Calculated properties

| compound | space group | system | functional | volume [Å³ per atom] | measured |
|---|---|---|---|---|---|
| tetragonal Cs2YbCl4 | I4/mmm | 1.5 GPa | r²SCAN | 33.6 | - |
| monoclinic Sc2In3YN6 | C2/m | - | PBEsol | 12.4 | - |
| monoclinic Al2SSe2 | Cc | - | PET-MAD-S 1.6 (machine-learned potential) | 24.3 | - |
| tetragonal AlCu | I4_1/amd | - | PBEsol | 13.1 | AlCu (C2/m): volume 14.03 Å³/atom (diffraction) |